DFT results

WC predicts that trigonal Ga2AlNAs2 (P3m1) has an energy of formation of -0.3 eV/atom.
LDA gives Sn2SiC (R3m) an energy of formation of 0.6 eV/atom.
GGA-PBEsol gives orthorhombic MnFe2 (Cmme) an energy of formation of 0.0 eV/atom.
LDA gives trigonal TiMoSe2Te2 (P3m1) (remark: doubtful: it includes the strain energy of another functional's geometry) an energy of formation of -0.6 eV/atom.
optB88-vdW predicts that rhombohedral ScGaN2 (R-3m) has an energy of formation of -1.3 eV/atom.
PET-OMat-S (machine-learned potential) predicts that tetragonal CoPt4Ni3 (P4mm) has an energy of formation of -0.1 eV/atom.
rev-vdW-DF2 predicts that hexagonal InBN2 (P-6m2) has an energy of formation of 1.1 eV/atom.
LDA gives α-quartz SiO2 (P3_221) an energy of formation of -3.1 eV/atom. Experimentally, it has a formation enthalpy of -910.9 kJ/mol (low quartz (α-quartz), 298 K).
MACE-MPA-0 (machine-learned potential) gives monoclinic Ta3IrSi4 (Pm) (remark: doubtful: it relaxed to a cell whose proportions differ from the given one's by over 8%) an energy of formation of -0.4 eV/atom.
LAK gives rhombohedral TiAlI6 (R3) (remark: doubtful: it includes the strain energy of another functional's geometry) an energy of formation of -1.0 eV/atom.
GGA-PBE gives tetragonal AgAl2S4 (I4/mmm) an energy of formation of -0.1 eV/atom.
PBE+U predicts that hexagonal RbSn3VO9 (P-6c2) has an energy of formation of -2.0 eV/atom.
r²SCAN gives wurtzite SiGe (P6_3mc) (remark: doubtful: it includes the strain energy of another functional's geometry) an energy of formation of 0.0 eV/atom.
GGA-PBE predicts that trigonal Pt3Ni5Si4 (P3m1) (remark: doubtful: it includes the strain energy of another functional's geometry) has an energy of formation of -0.5 eV/atom.
LAK predicts that monoclinic HfTiO4 (C2/m) (remark: doubtful: it includes the strain energy of another functional's geometry) has an energy of formation of -3.6 eV/atom. Measurements on HfTiO4 (orthorhombic alpha-PbO2 type, disordered, Pbcn) find a formation enthalpy of -2034 kJ/mol (powder, 298 K, oxide-melt solution calorimetry with tabulated oxide enthalpies).
vdW-DF predicts that β-Si3N4 (started as P63) has an energy of formation of -1.2 eV/atom. In the lab, it shows a formation enthalpy of -828 kJ/mol (powder, 298.15 K, fluorine combustion calorimetry).
LDA gives orthorhombic Ba2ZrTiO6 (Amm2) (remark: doubtful: it includes the strain energy of another functional's geometry) an energy of formation of -3.5 eV/atom.
GGA-PBE gives Pb2TiZrO6 (P4/mcc) (remark: doubtful: it includes the strain energy of another functional's geometry) an energy of formation of -2.3 eV/atom.
PBE+D3(BJ) predicts that trigonal ZrSSe (P3m1) has an energy of formation of -1.5 eV/atom.
LDA gives YScNi2Ga10 (Pmmm) an energy of formation of -0.5 eV/atom.
GGA-PBE predicts that rhombohedral MnMo3 (R-3m) has an energy of formation of 0.1 eV/atom.
GGA-PBEsol predicts that Sn2BiTaO6 (Amm2) has an energy of formation of -1.7 eV/atom.
GGA-PBEsol predicts that Sn2ZnH6 (I4/mmm) has an energy of formation of 0.4 eV/atom.
r2SCAN+rVV10 gives monoclinic In4S3Te3 (C2/m) an energy of formation of -0.5 eV/atom.
SevenNet-l3i5+D3(BJ) (machine-learned potential) predicts that LaBiAl2O6 (P4/nbm) has an energy of formation of -2.8 eV/atom.
PET-OMat-S (machine-learned potential) gives a sheet of WReS4 an energy of formation of -0.6 eV/atom.
GGA-PBE predicts that tetragonal BeZnS2 (I-42d) has an energy of formation of -0.9 eV/atom.
GGA-PBEsol gives orthorhombic HfSi3O8 (C222) an energy of formation of -2.8 eV/atom.
GGA-PBEsol gives trigonal YScIn2O6 (P-3m1) an energy of formation of -2.6 eV/atom.
optB88-vdW gives Ti4S7Se (R3m) (remark: doubtful: it includes the strain energy of another functional's geometry) an energy of formation of -1.5 eV/atom.
optB88-vdW predicts that trigonal NbWSe2Te2 (P3m1) has an energy of formation of -0.4 eV/atom.
LDA gives tetragonal MgZnO2 (P-4m2) an energy of formation of -2.3 eV/atom.